Calculated properties

Al4CO4 in Cmc21, +6.75% shear strain between [010] and [100] by evGW0@r2SCAN => photon energy at which the absorption coefficient reaches 10 μm⁻¹ 7.159 eV, reflectance (589 nm) 6.605 %, refractive index at 589 nm 1.692, optical extinction coefficient at a wavelength of 589 nm 0.000, refractive index at 193 nm 2.000, optical extinction coefficient at a wavelength of 193 nm 0.017 [measured: unstrained Al4CO4 (orthorhombic): refractive index = 2.01 (at 589 nm, greatest principal value)]
ordered Hf$_{0.25}$Zr$_{0.25}$Ti$_{0.5}$O$_{2}$ in P-42m by hybrid DFT (HSE06) => photon energy at which the absorption coefficient reaches 10 μm⁻¹ 4.192 eV, reflectance (589 nm) 15.69 %, refractive index at 589 nm 2.312, optical extinction coefficient at a wavelength of 589 nm 0.000, refractive index at 193 nm 2.636, optical extinction coefficient at a wavelength of 193 nm 1.045
Zn$_{2}$Be$_{2}$NaP$_{3}$ in C2/m, R-3m configuration, 67% heteroatomic pairs by DFT (r2SCAN) => photon energy at which the absorption coefficient reaches 10 μm⁻¹ 2.885 eV, reflectance (589 nm) 30.49 %, refractive index at 589 nm 3.426, optical extinction coefficient at a wavelength of 589 nm 0.355, refractive index at 193 nm 1.303, optical extinction coefficient at a wavelength of 193 nm 2.726
TiAg$_{2}$K$_{2}$Se$_{4}$ in C222 by DFT (r2SCAN) => photon energy at which the absorption coefficient reaches 10 μm⁻¹ 2.340 eV, reflectance (589 nm) 24.87 %, refractive index at 589 nm 2.978, optical extinction coefficient at a wavelength of 589 nm 0.174, refractive index at 193 nm 2.008, optical extinction coefficient at a wavelength of 193 nm 1.073
SnIn$_{2}$ZnO$_{6}$ in R3 by DFT-PBEsol => photon energy at which the absorption coefficient reaches 10 μm⁻¹ 2.979 eV, reflectance (589 nm) 17.29 %, refractive index at 589 nm 2.406, optical extinction coefficient at a wavelength of 589 nm 0.189, refractive index at 193 nm 2.093, optical extinction coefficient at a wavelength of 193 nm 0.824
ordered Hf$_{0.5}$Zr$_{0.5}$O$_{3}$ in Pm by B3PW91 => photon energy at which the absorption coefficient reaches 10 μm⁻¹ 7.765 eV, reflectance (589 nm) 10.22 %, refractive index at 589 nm 1.940, optical extinction coefficient at a wavelength of 589 nm 0.000, refractive index at 193 nm 2.265, optical extinction coefficient at a wavelength of 193 nm 0.036
HfLuNO$_{2}$ in Imma by DFT (r2SCAN) => photon energy at which the absorption coefficient reaches 10 μm⁻¹ 3.402 eV, reflectance (589 nm) 19.46 %, refractive index at 589 nm 2.577, optical extinction coefficient at a wavelength of 589 nm 0.058, refractive index at 193 nm 2.182, optical extinction coefficient at a wavelength of 193 nm 1.165
ordered Ba$_{0.5}$Ca$_{0.5}$Al$_{2}$O$_{4}$ in Pm by hybrid DFT (HSE06) => photon energy at which the absorption coefficient reaches 10 μm⁻¹ 6.926 eV, reflectance (589 nm) 7.256 %, refractive index at 589 nm 1.737, optical extinction coefficient at a wavelength of 589 nm 0.000, refractive index at 193 nm 2.020, optical extinction coefficient at a wavelength of 193 nm 0.048
ZnCu$_{2}$GeS$_{4}$ in Ama2, biaxial ε$_{∥}$ = -3%, (001) plane by DFT (r2SCAN) => photon energy at which the absorption coefficient reaches 10 μm⁻¹ 1.867 eV, reflectance (589 nm) 27.39 %, refractive index at 589 nm 3.050, optical extinction coefficient at a wavelength of 589 nm 0.632, refractive index at 193 nm 2.688, optical extinction coefficient at a wavelength of 193 nm 1.633 [measured: unstrained ZnCu2GeS4 (I-4): refractive index = 2.65 (at 886 nm, variable-angle spectroscopic ellipsometry)]
ordered Ga$_{0.5}$Al$_{0.5}$Sb$_{0.5}$As$_{0.5}$ in Pmm2 by LC-ωPBE => photon energy at which the absorption coefficient reaches 10 μm⁻¹ 5.760 eV, reflectance (589 nm) 18.06 %, refractive index at 589 nm 2.478, optical extinction coefficient at a wavelength of 589 nm 0.000, refractive index at 193 nm 3.650, optical extinction coefficient at a wavelength of 193 nm 0.387
ordered Cd$_{0.75}$Zn$_{0.25}$S in R-3m, at 12 GPa by hybrid DFT (HSE06) => photon energy at which the absorption coefficient reaches 10 μm⁻¹ 3.907 eV, reflectance (589 nm) 23.39 %, refractive index at 589 nm 2.873, optical extinction coefficient at a wavelength of 589 nm 0.008, refractive index at 193 nm 2.023, optical extinction coefficient at a wavelength of 193 nm 2.716
Ba$_{3}$GeTe$_{4}$ in P4/mmm by DFT-PBEsol => photon energy at which the absorption coefficient reaches 10 μm⁻¹ 1.258 eV, reflectance (589 nm) 26.22 %, refractive index at 589 nm 2.679, optical extinction coefficient at a wavelength of 589 nm 0.995, refractive index at 193 nm 1.416, lowest q = 0 optical phonon frequency ν$_{opt}$ (minus sign if imaginary) -128.2 cm-1
NaYSSe in R3m, +3% shear strain between [0001] and [1-100] by hybrid DFT (HSE06) => photon energy at which the absorption coefficient reaches 10 μm⁻¹ 3.945 eV, reflectance (589 nm) 16.36 %, refractive index at 589 nm 2.359, optical extinction coefficient at a wavelength of 589 nm 0.000, refractive index at 193 nm 2.592, optical extinction coefficient at a wavelength of 193 nm 1.143
chalcopyrite AgInSe2 in I-42d by DFT (r2SCAN) => photon energy at which the absorption coefficient reaches 10 μm⁻¹ 1.976 eV, reflectance (589 nm) 26.99 %, refractive index at 589 nm 3.055, optical extinction coefficient at a wavelength of 589 nm 0.543, refractive index at 193 nm 2.117, optical extinction coefficient at a wavelength of 193 nm 2.012 [measured: refractive index = 2.62 (chalcopyrite, at 10600 nm)]
pyrite-type GeN2 in Pa-3, -1% uniaxial strain along [111] by evGW@r2SCAN => photon energy at which the absorption coefficient reaches 10 μm⁻¹ 5.375 eV, reflectance (589 nm) 17.12 %, refractive index at 589 nm 2.411, optical extinction coefficient at a wavelength of 589 nm 0.000, refractive index at 193 nm 2.971, optical extinction coefficient at a wavelength of 193 nm 0.380
HfOI2 in R3m, at 1 GPa by PBE0 => photon energy at which the absorption coefficient reaches 10 μm⁻¹ 3.972 eV, reflectance (589 nm) 21.03 %, refractive index at 589 nm 2.694, optical extinction coefficient at a wavelength of 589 nm 0.000, refractive index at 193 nm 2.077, optical extinction coefficient at a wavelength of 193 nm 1.337